Computed values

| formula | symmetry | functional | volume [A^3/atom] | lab value |
|---|---|---|---|---|
| AgAlF6 | C2/m, No. 12 | r2SCAN+rVV10 | 15.1 | - |
| Sc8HfB12N2F | P-3m1 | r²SCAN | 10.5 | - |
| O4SbTa | Pna21, No. 33 | HSE | 13.7 | O4SbTa (Pnna): volume = 13.37 Å³/atom (diffraction) |
| InNiTb | P-62m, No. 189 | r²SCAN | 20.0 | - |
| Ba3Ir2O9 | R-3m, No. 166 | r²SCAN | 14.0 | - |
| Hf4H | P3m1 | r²SCAN | 18.5 | - |
| Ba3S3SeSn | R3m, No. 160 | r²SCAN | 33.3 | - |
| Al9Mn3Sc2 | Cmcm, No. 63 | r²SCAN | 16.0 | - |
| In16PbS16Se7 | Cmm2, No. 35 | HSEsol | 29.9 | - |
| Ni16Si7Yb6 | Fm-3m, No. 225 | r²SCAN | 13.5 | - |
| GeO6Sr2Ti | P4/mmm, No. 123 | r2SCAN+rVV10 | 11.4 | - |
| FSiSr | R-3m, No. 166 | r2SCAN+rVV10 | 19.9 | - |
| Al4MnNi3 | Cmmm, No. 65 | r²SCAN | 12.3 | - |
| Cu3ScTe3 | Imm2, No. 44 | r2SCAN+rVV10 | 24.0 | - |
| Lu7Zr8N16 | Cmcm | r²SCAN | 12.7 | - |
| CaYGe3 | Pmmn | r²SCAN | 22.6 | - |